crystal  space group  case  method  remark  top zone-centre optical mode [cm-1]  observed
CdI2-type SiS2  -  uniaxial strain ∥ [11-20]: +0.5%  optB88-vdW  without LO-TO splitting  548  unstrained SiS2 (bulk chain structure of edge-sharing tetrahedra, Ibam): highest zone-centre phonon 630 cm⁻¹ (Raman)
Rb2SeBr4  I4/mmm  +2% isotropic strain within the (110) plane  r2SCAN meta-GGA  without LO-TO splitting  167  -
In6GaAs3Sb4  Cm  1 GPa  r2SCAN meta-GGA  without LO-TO splitting  235  -
TiGe2  I4/mmm  keeping the MoGe2 lattice  r2SCAN meta-GGA  without LO-TO splitting  245  -